Simulation summary

r2SCAN predicts that SiC (No. 61) has a bulk modulus of 212 GPa. When SiC (phase not stated) is measured, the bulk modulus is 227 GPa.
r2SCAN predicts that MoO2F (Imma) has a shear modulus of 86 GPa and a Young's modulus of 224 GPa.
HSE06 gives PtGeSe (No. 29) a volume of 18 Å³ per atom. Experimentally, it has a volume of 18.24 Å³/atom (diffraction).
r2SCAN+rVV10 gives the (112) surface of Sr<sub>3</sub>Li<sub>2</sub>Ge<sub>3</sub> (No. 63) a work function of 2.4 eV.